Si2Sb3AsO14 [P3] by SCAN → me* 0.48 mₑ
Ge₂SeTe [P2₁/m] by PBEsol → me* 0.23 mₑ
Sc₂O₃ [Pbcn] by PBEsol → me* 1.39 mₑ
PbCsBrCl₂ perovskite [P4/mmm] by LDA → me* 0.22 mₑ
2H-WSSe [P6₃mc], isolated sheet, 1 layer by rev-vdW-DF2 (remark: doubtful) → me* 0.69 mₑ
ZrPI [P3m1], sheet, 1 layer by PBE+D3(BJ) → me* 0.58 mₑ
CdZnMgO₃ [Cm] by mBJ → me* 0.37 mₑ
GaAl3B2As4P2 [Cm] by WC (remark: doubtful: the gap is so narrow that the bands may be inverted) → me* 0.27 mₑ
gamma-InSe [R3m] by PBE+D3(BJ) (remark: doubtful: the gap is so narrow that the bands may be inverted) → me* 0.06 mₑ; vs measured: electron mass 0.124 m_e (layered, single crystal, in the basal plane, 4 K, oscillatory magnetoabsorption with nonparabolicity fit)
Al₂Ga₂InP₂As₃ [Pm] by PBEsol → me* 0.08 mₑ
ZrHf₂S₂Se₄ [Cm] by rVV10 (remark: doubtful) → me* 0.55 mₑ
ZrHf₂S₆ [C2/m] by PBE (remark: doubtful) → me* 0.57 mₑ
Al₃GaIn₂P₃As₃ [Cm] by PBEsol+D3(BJ) → me* 0.10 mₑ
NbTa₃Al₄O₁₆ [Immm] by PBE → me* 0.94 mₑ
PbSnBa₂S₄ [P2₁] by LDA → me* 0.33 mₑ
K3NaBa2Sn2O8 [P1] by PBE+D3(BJ) → me* 0.36 mₑ
InAgCs₂ClF₅ [I4mm] by r2SCAN → me* 0.45 mₑ
BiSb₃Te₆ [Cm], isolated sheet, 2 layers by PBE+D3(BJ) → me* 0.09 mₑ
As₃N₅ [Imm2] by PBEsol → me* 0.23 mₑ
Mo₂S₃Se [P2₁/m], isolated sheet, 1 layer by rev-vdW-DF2 → me* 0.53 mₑ
Cd3HgZnSe5 [Cm] by PBEsol (remark: doubtful: the gap is so narrow that the bands may be inverted) → me* 0.03 mₑ
AlSc₂N₃ [C2/m] by PBE → me* 0.29 mₑ
Mo₂S₂SeTe [Cm], isolated sheet, 1 layer by PBE+D3(BJ) (remark: doubtful) → me* 1.01 mₑ
SiS2 [P21/c], sheet, 3 layers by LDA → me* 0.78 mₑ